SnSi2C3 [P3m1], -1% biaxial strain in the (0001) plane by GGA-PBE -> lattice constant a 3.224 Å, lattice constant c 8.344 Å, density 4.663 g/cm³, mean distance to the nearest neighbour 1.830 Å, shortest distance from Si to its first shell of neighbours 1.836 Å, longest distance from Si to its first shell of neighbours 1.975 Å
CoIrRuSi₆ [No. 107] by GGA-PBEsol -> density 6.790 g/cm³, mean distance to the nearest neighbour 2.363 Å, lattice constant a 3.800 Å, lattice constant c 17.64 Å, mean distance from the Ir site to its 8 nearest neighbours 2.459 Å
Sn2Ge3S2Te3 [Cm], -2.4% uniaxial strain along [010] by GGA-PBEsol -> volume 24.9 Å³ per atom
PbF2 [Fm-3m], +4.5% shear strain between [110] and [001] by HSE06@PBE -> computed smallest direct gap 5.883 eV [lab value: unstrained PbF2 (Fm-3m): band gap 5.84 eV (298 K, reflectance)]
CdMg₂O₈Sn₅ [No. 6] by PBE+D3(BJ) -> energy of formation -1.54 eV per atom
HfMoCo2Si2 [Pmc21] by GGA-PBE -> density 9.215 g/cm³, mean distance to the nearest neighbour 2.393 Å, lattice constant a 3.688 Å, lattice constant b 7.049 Å, lattice constant c 6.217 Å, mean distance from the Mo site to its 16 nearest neighbours 2.888 Å
hexagonal-diamond Ge [No. 194] by optB86b-vdW (remark: doubtful: the k-mesh, or the interpolation on it, may be too coarse) -> lowest optical phonon at the zone centre (negative if imaginary) 46.13 cm⁻¹
HgMg₃S₄ [No. 156] by HSE06@PBE -> computed band gap 2.27 eV
Mo₂SSe₃ [No. 156] by PBE+D3(BJ) -> volume 19.1 Å³ per atom
AlGaHf₂ [No. 65] by PET-OMAD-S (machine-learned potential) (remark: without LO-TO splitting) -> top optical phonon 315 cm⁻¹
β-Ag₂Te [No. 14] by GGA-PBE (remark: doubtful) -> density of states within about 0.4 eV of the Fermi level 0.079 states/eV per atom
rock-salt ZrN [Fm-3m] by GGA-PBE -> elastic constant C44 119.4 GPa, Poisson's ratio (Hill average) 0.249, longitudinal speed of sound in a polycrystal 7.918 km/s, transverse speed of sound in a polycrystal 4.577 km/s, elastic Debye temperature 658.2 K [lab value: C44 138 GPa (295 K, neutron scattering), Poisson's ratio 0.25, Debye temperature 515 K (calorimetric, heat capacity)]